Simulation summary

* Sb4Se3Te3, sheet: HSE06@PBE calculated minimum direct energy gap 0.885 eV
* Sn5Ge3 (space group P-43m), -2.4% biaxial strain in the (001) plane: DFT-PBE cell volume per atom 31.1 Å³ per atom
* PtCo2Ni (space group P3m1): revTPSS calculated band gap 0.00 eV
* Mn2SeTe (space group P2/m, monoclinic): WC magnetic moment per atom 0.00 Bohr magnetons per atom
* Ti2VTa2C5 (space group R-3m, rhombohedral): DFT-r2SCAN unit cell dimension a 3.083 Å, unit-cell parameter c 37.56 Å, crystal density 9.165 g/cc, mean nearest-neighbour distance 2.168 Å, shortest C–neighbor distance in the first coordination shell 2.126 Å, maximum first-shell bond length around carbon 2.208 Å
* wurtzite InP (space group P63mc), +1% uniaxial strain along [0001]: GW (G₀W₀@PBE) calculated band gap 1.05 eV; vs measured: InP (P63mc): band gap 1.42 eV (nanostructure, 300 K, photoluminescence)
* PtSe2, sheet, -2.4% in-plane uniaxial strain perpendicular to the shortest lattice vector: DFT-PBEsol electron affinity 4.32 eV
* CoPt (space group Pm-3m, cubic): DFT-PBE cell volume per atom 13.7 Å³ per atom; vs measured: CoPt (P4/mmm): volume 13.34 Å³/atom (diffraction)
* Gd2Ru2O7 (space group I41/amd): PBE+U magnetic moment per atom 0.00 Bohr magnetons per atom
* vacancy-ordered double perovskite Rb2SnBr6 (space group Fm-3m): PET-OMAD-S (machine-learned potential) E_f -1.34 eV per atom
* Cd2SSe (space group P-4m2, tetragonal), +1% strain applied along the [100] axis: PET-OMat-S (machine-learned potential) frequency of the lowest Γ-point optical mode (negative values denote imaginary frequencies) 48.84 1/cm
* Cu2AuIn (space group F-43m, cubic), external pressure of 16 GPa: SevenNet-l3i5 (machine-learned potential) (remark: without LO-TO splitting) highest Γ-point phonon frequency 176 1/cm
* rock salt ScP (space group Fm-3m, cubic): MACE-MPA-0 (machine-learned potential) cell volume per atom 18.7 Å³ per atom; vs measured: volume 18.74 Å³/atom (diffraction)
* Na3As-type Rb3As (space group P63/mmc), -2% biaxial strain in the (0001) plane: PBE+D4 cell volume per atom 43.4 Å³ per atom
* Al2PSb (space group R3m, rhombohedral), in the Al2AsSb lattice: DFT-PBE (remark: without LO-TO splitting) highest Γ-point phonon frequency 377 1/cm
* FeNbTe4 (space group P2/m, monoclinic): rev-vdW-DF2 crystal density 7.171 g/cc, mean nearest-neighbour distance 2.649 Å, unit cell dimension a 6.159 Å, length of lattice vector b 3.656 Å, unit-cell parameter c 6.779 Å, conventional-cell β 90.59 °
* WZrS3Se (space group P3m1, trigonal), (0001) plane strained biaxially by +2.4%, remaining dimensions unchanged: r2SCAN+D3(BJ) E_strain 16.76 meV atom⁻¹, average in-plane stress (σxx + σyy)/2 (tensile > 0) 5.231 GPa
* Ga3AlN4 (space group Pm, monoclinic), +1% (001) biaxial strain: DFT-PBEsol E_strain 2.678 meV atom⁻¹, average in-plane stress (σxx + σyy)/2 (tensile > 0) 3.892 GPa
* Sr2GdIrO6 (space group R-3, rhombohedral): PBE+U unit cell dimension a 5.947 Å, unit-cell parameter c 14.14 Å
* FeNiB (space group Fmmm, orthorhombic), +3% uniaxial deformation along [001], cell otherwise fixed: DFT-PBEsol calculated band gap 0.00 eV
* InBNP (space group P3m1, trigonal), external pressure of 8 GPa: PBE+D3 (remark: without LO-TO splitting) highest Γ-point phonon frequency 961 1/cm
* rutile FeF2, +2% uniaxial deformation along [100], cell otherwise fixed: r2SCAN0 magnetic moment per atom 0.00 Bohr magnetons per atom; vs measured: FeF2 (amorphous): saturation moment per atom 1.3 μB (film, approximate; saturated at high field, below 21 K, magnetization)
* MnPtAgAl (space group F-43m, cubic): MACE-MPA-0 (machine-learned potential) cell volume per atom 15.4 Å³ per atom
* H2TeO4 (space group P212121, orthorhombic), (001) plane strained biaxially by -2.25%, remaining dimensions unchanged: r2SCAN+D3(BJ) E_strain 3.641 meV atom⁻¹, average in-plane stress (σxx + σyy)/2 (tensile > 0) -1.895 GPa
* Ta2Nb2MoC5 (space group R-3m, rhombohedral), +2% (0001) biaxial strain: DFT-PBE strain component in the direction normal to (0001) -1.508 %
* FeSb (space group Cmcm, orthorhombic), (001) plane strained biaxially by -2.4%, remaining dimensions unchanged: DFT (LDA) magnetic moment per atom 0.00 Bohr magnetons per atom
* δ-HAlO2 (space group Pmn21, orthorhombic): HSE03 calculated band gap 7.60 eV
* InB7N7P (space group Imm2, orthorhombic): DFT (LDA) electronic DOS in a window of about ±0.4 eV centered on the Fermi energy 0.073 states/eV per atom
* NbP (space group P-6m2, hexagonal): PET-OMAD-S (machine-learned potential) bulk modulus K 176 GPa; vs measured: NbP (I41md): bulk modulus 207 GPa (synchrotron XRD in a diamond anvil cell)
* Ba2ZrSnO6 (space group P4/mmm), P4/mmm order with 67% unlike pairs: DFT-PBE ΔE relative to the Fm-3m configuration 7.471 meV atom⁻¹
* H2NiO2 (space group P-3m1, trigonal), external pressure of 2 GPa: LDA+U magnetic moment per atom 0.40 Bohr magnetons per atom
* AlYO3 (space group P3m1): DFT-PBE directional harmonic mean hole mass ⟨1/mh*⟩⁻¹ 1.284 mₑ